We ran BLYP on the CoNiAl2 (100) surface [Pmma, No. 51] (t_film = 8.1 Å) (remark: doubtful: it includes the strain energy of another functional's geometry) and found that its surface energy is 1.2 J/m2. When the (100) surface of GaAl2N2As [I-4m2] (5.1 Å film) is calculated with LDA, the density of states within about 0.2 eV of the Fermi level is 0.154 states/eV per atom. We ran vdW-DF-cx on a 2D sheet of MoSSe [P-3m1, No. 164] (1 ML) (remark: doubtful) and found that its electron affinity is 4.4 eV. We ran WC on the LaPtGe (110) surface [I4_1md, No. 109] (t_film = 4.6 Å) and found that its density of states within about 0.2 eV of the Fermi level is 0.576 states/eV per atom. We ran LDA on the (11-20) surface of NaBiS2 [R-3m] (4.0 Å film) and found that its surface energy is 0.4 J/m2. When KF [Fm-3m] is calculated with PET-MAD-S 1.6+D3(BJ) (machine-learned potential), the volume is 18 Å³/atom. Experiment gives it a volume of 19.11 Å³/atom (diffraction). When neutral antisite cadmium on the tellurium sublattice (next to 3 Cd and 1 Mg) in ordered Mg0.5Cd0.5Te [R3m, No. 160] (-2% equibiaxial strain in (0001) ∥ cubic {111}, supercell size: 28 atoms, pure elemental reservoirs) is calculated with AM05 (remark: doubtful: it includes the strain energy of another functional's geometry), the formation energy is 3.4 eV. We ran optB88-vdW on ScInN2 [P3m1] (remark: doubtful: it includes the strain energy of another functional's geometry) and found that its formation energy is -0.9 eV/atom. When TaNbP2O10 [P4mm] is calculated with PBE, the density is 4.725 g/cm³, the mean distance to the nearest neighbour is 1.611 Å, the lattice constant a is 6.501 Å, the lattice constant c is 4.123 Å, the mean distance from Nb to its nearest neighbour is 1.765 Å and the mean distance from Ta to its nearest neighbour is 1.804 Å. When the CuGaAl (110) surface [F-43m, No. 216] (t_film = 6.1 Å) is calculated with LDA, the calculated band gap is 0.0 eV. When neutral antisite titanium on the hafnium sublattice in a sheet of ordered Hf0.75Ti0.25Se2 (36-atom host supercell) is calculated with HSE06, the ionization energy is 5.9 eV. We ran r2SCAN on zinc-blende MgSe [F-43m, No. 216] and found that its volume is 26 Å³/atom. When a neutral oxygen vacancy defect (site 2 of 2) in ZnFe2HfO6 [R3, No. 146] (40-atom host supercell) is calculated with HSEsol (remark: doubtful), the calculated widest gap near the Fermi level is 1.153 eV. When the (110) surface of Pt3NiS4 [Pmmm] (6.0 Å film) is calculated with PBE, the ionization energy is 5.4 eV. We ran PBE+D3 on a 2D sheet of ordered InSe0.5S0.5 [R3m, No. 160] (1 ML) (remark: doubtful: it includes the strain energy of another functional's geometry) and found that its formation energy is -0.5 eV/atom. When Ta4WC5 [I4/m, No. 87] is calculated with PET-OMAD-S (machine-learned potential), the formation energy is -0.5 eV/atom. We ran PBE+D3 on a neutral aluminum vacancy defect (site 2 of 2) in InAl2P3 [P3m1, No. 156] (24-atom host supercell) (remark: doubtful) and found that its net spin moment of the cell is 1.072 μB. When the NbC (0001) surface [P6_3/mmc, No. 194] (t_film = 4.4 Å) is calculated with PBE, the density of states within about 0.2 eV of the Fermi level is 0.487 states/eV per atom. When a neutral Ag-on-Au antisite in AgAuO [Cmme] (24-atom cell) is calculated with RPBE, the calculated widest gap near the Fermi level is 0.489 eV and the calculated gap between filled and empty levels is 0.489 eV. We ran GLLB-SC on the NbNO (110) surface [I4_1md, No. 109] (t_film = 5.6 Å) and found that its calculated band gap is 3.6 eV. Measurements on NbNO (P21/c) find a band gap of 2.1 eV (film). We ran BLYP on YRu2Si2 [I4/mmm, No. 139] and found that its density of states within about 0.4 eV of the Fermi level is 0.478 states/eV per atom. We ran Stillinger-Weber (force field) on CdHg3STe3 [R3m, No. 160] and found that its volume is 31 Å³/atom. When the (110) surface of Ba2CaMoO6 [Fm-3m] (11.8 Å film) is calculated with PBE, the electron affinity is 2.8 eV. We ran PBEsol on a silicon atom occupying an arsenic lattice site (site 2 of 4) in ordered In0.75Al0.25As [R3m, No. 160] (25% Si-doped) and found that its lattice constant a is 4.194 Å, its lattice constant c is 42.00 Å, its mean distance from the doped site to its 4 nearest neighbours is 2.571 Å and its change in volume per atom is -0.667 %.